DFT results

| Crystal | Symmetry | System | measured | Theory | Remark | Result |
|---|---|---|---|---|---|---|
| chromium iridium oxide CrIrO₄ | Cmmm, no. 65 | - | - | DFT (r2SCAN) | - | compression modulus 257 GPa |
| MgMnHf2O6 | R3 | - | - | r2SCAN+U | - | compression modulus 160 GPa |
| intermetallic ZrTiMo | I4mm, no. 107 | - | - | DFT (r2SCAN) | - | ΔEf 0.0 eV per atom |
| tantalum selenide TaSe₄ | P4/mcc, no. 124 | face: (1 0 0) | - | DFT-PBEsol | - | (100) surface energy (lowest-energy termination) 0.13 J m-2 |
| ordered In₀.₅Al₀.₅N | Pmc2₁, no. 26 | Cuᵢ defect | - | the study of a defect (r2SCAN, against HSE06's band edges) | - | defect formation energy for a midgap Fermi level, minimized over the allowed atomic chemical potentials 2.98 eV; formation energy of interstitial Cu at mid-gap, referenced to elemental Cu 2.75 eV |
| intermetallic PrPt₂Zn₄ (110) | P4₂/mnm, no. 136 | - | - | DFT (r2SCAN) | - | workfunction 4.0 eV |
| Mn23B6 | Fm-3m | (111) surface | - | DFT (r2SCAN) | on the second side of (111), next to Mn | r2SCAN final-state (FS) energy of H₂O split into neighbouring adsorbates -2.06 eV |
| copper ruthenium oxide Cu₂RuO₅ | I4mm, no. 107 | - | - | r2SCAN+U+rVV10 | - | ΔEf -0.8 eV per atom |
| LuAsSe | Pnma, no. 62 | - | - | DFT (r2SCAN) | - | net magnetic moment μ 0.0 μ_B/atom |
| SrB₄S₇ | Pmn2₁, no. 31 | - | - | DFT (r2SCAN) | - | compression modulus 71 GPa |
| Ca4TiN4 | P-1 | - | volume = 15.77 Å³/atom (diffraction) | DFT (r2SCAN) | - | atomic volume 16 A^3/atom |
| In2Te5 | C2/m | - | - | hybrid DFT (HSE06) | - | theoretical energy band gap 1.1 eV |
| RbTlSe3 | Cmc21 | - | - | r2SCAN+rVV10 | - | atomic volume 31 A^3/atom |
| titanium germanide Ti₂Ge | I4/mcm, no. 140 | - | - | DFT (r2SCAN) | - | ρ 5.77 g cm⁻³; atomisation energy per atom 5.03 eV per atom; N(EF) 0.434 per eV per atom |
| MgCdO2 | R-3m | (10-14) surface | - | r2SCAN+rVV10 | - | valence band maximum below the vacuum level 5.2 eV |
| scandium nickel silicide ScNi₄Si | Cmmm, no. 65 | - | - | DFT (r2SCAN) | - | net magnetic moment μ 0.0 μ_B/atom |